Simulation summary

## LiNiAl2 (Fm-3m), keeping the LiIrAl2 lattice
WC results
net spin moment: 0.0 μ_B/atom

## D022 VPt3 (I4/mmm)
DFT-PBE results
net spin moment: 0.1 μ_B/atom
measured: saturation moment per atom = 0.025 μB (4.2 K, high-field magnetization to 150 kOe)

## LuVO3 (Pm-3m)
DFT-PBEsol results
remark: doubtful
net spin moment: 0.1 μ_B/atom

## vanadium(II) oxide (VO) (R-3m), -1% strain applied along the [0001] axis
PBEsol+U results
net spin moment: 0.0 μ_B/atom

## CdCrF4 (I4/mcm), [110], [001] shear strain component = +3%
LDA+U results
net spin moment: 0.7 μ_B/atom

## Lu3MnO6 (Cmc2_1)
PBE+U results
net spin moment: 0.0 μ_B/atom

## La2FeAlO6 (P4/mmm)
LAK results
net spin moment: 0.2 μ_B/atom

## Ba2TiRuO6 (P4/mmm), +1.5% biaxial strain in the (100) plane
DFT-PBE results
remark: doubtful
net spin moment: 0.1 μ_B/atom

## CsVAs2Te7 (C2)
vdW-DF-C09 results
net spin moment: 0.2 μ_B/atom

## L10 NiPd (P4/mmm), [100], [001] shear strain component = +2.4%
DFT-PBEsol results
net spin moment: 0.5 μ_B/atom

## NdFeSi (P4/nmm), -3% biaxial strain in the (001) plane
DFT-PBE results
net spin moment: 1.1 μ_B/atom
measured: unstrained NdFeSi (PbFCl type, P4/nmm): saturation moment per atom = 0.467 μB

## NaVS2 (C2/m), under biaxial strain of +1.5% in the (001) plane
DFT-PBE results
net spin moment: 0.0 μ_B/atom